marcasite-type As2Ru by RPBE → unit cell dimension a 5.510 Å, cell length b 6.274 Å, c 3.030 Å [lab value: a = 5.41, b = 6.17 Å (on the paper's own axes)]
Cu2O2Sr (I4_1/amd) by AM05 → unit cell dimension a 5.451 Å, c 9.748 Å [lab value: a = 5.48, c = 9.82 Å]
ilmenite NiTiO3 (R-3) by HSEsol → unit cell dimension a 4.981 Å, c 13.615 Å [lab value: a = 5.05, c = 13.85 Å (E2_2)]
CuY (Pm-3m) by PBE+D3 → unit cell dimension a 3.428 Å [lab value: a = 3.476 Å (CsCl type, 298 K)]
B5BaKO9 (P2_1/c) by r2SCANh → unit cell dimension a 6.678 Å, cell length b 14.490 Å, c 8.476 Å, β angle 104.51 deg
AlCCr2 MAX phase (P6_3/mmc) by DFT-PBE → unit cell dimension a 2.847 Å, c 12.715 Å [lab value: a = 2.86, c = 12.8 Å]
orthorhombic CoHoO3 by r2SCANh → unit cell dimension a 5.379 Å, cell length b 7.307 Å, c 5.088 Å [lab value: a = 5.416, b = 7.375, c = 5.144 Å (diffraction, on the paper's own axes)]
C15 LaRh2 (Fd-3m) by vdW-DF3-opt2 → unit cell dimension a 7.632 Å [lab value: a = 7.64 Å (C15 Cu2Mg type)]
AgGdGe (P-62m) by revPBE → unit cell dimension a 7.295 Å, c 4.294 Å [lab value: a = 7.17, c = 4.241 Å (hexagonal ZrNiAl-type, single crystal, 300 K, powder XRD)]
β-Ga2Se3 by vdW-DF-cx → unit cell dimension a 6.670 Å, cell length b 11.661 Å, c 6.657 Å, β angle 108.75 deg [lab value: a = 6.661, b = 11.652, c = 6.649 Å (X-ray powder diffraction, on the paper's own axes)]
NiPr (Cmcm) by RPBE → unit cell dimension a 3.936 Å, cell length b 10.919 Å, c 4.369 Å [lab value: a = 3.831, b = 10.543, c = 4.369 Å (diffraction, on the paper's own axes)]
C14 Al2Hf by OFR2 → unit cell dimension a 5.210 Å, c 8.615 Å [lab value: a = 5.241, c = 8.674 Å (powder X-ray diffraction)]